crystal  symmetry  method  remark  result  measured
SrPdAuSi2  I-4m2  vdW-DF2  -  V/N 21.3 Å³ per atom  -
cubic Heusler Mn₃Ga  -  r2SCAN  not the ground state; doubtful  density of states N(E) averaged over approximately EF ± 0.2 eV 0.569 states/eV per atom; degree of spin polarisation around EF 26.41 %; highest spin moment of any atom 3.427 μ_B  Mn3Ga (I4/mmm): ordered moment = 3 μB (powder, for Mn, neutron diffraction)
Mg₂PN₃  Cmc2₁  PBEsol  without LO-TO splitting  ω_max(Γ) 985 cm^-1  -
LaAs₂O₄Br  P4/mmm  PBEsol  -  E_f -1.70 eV per atom  -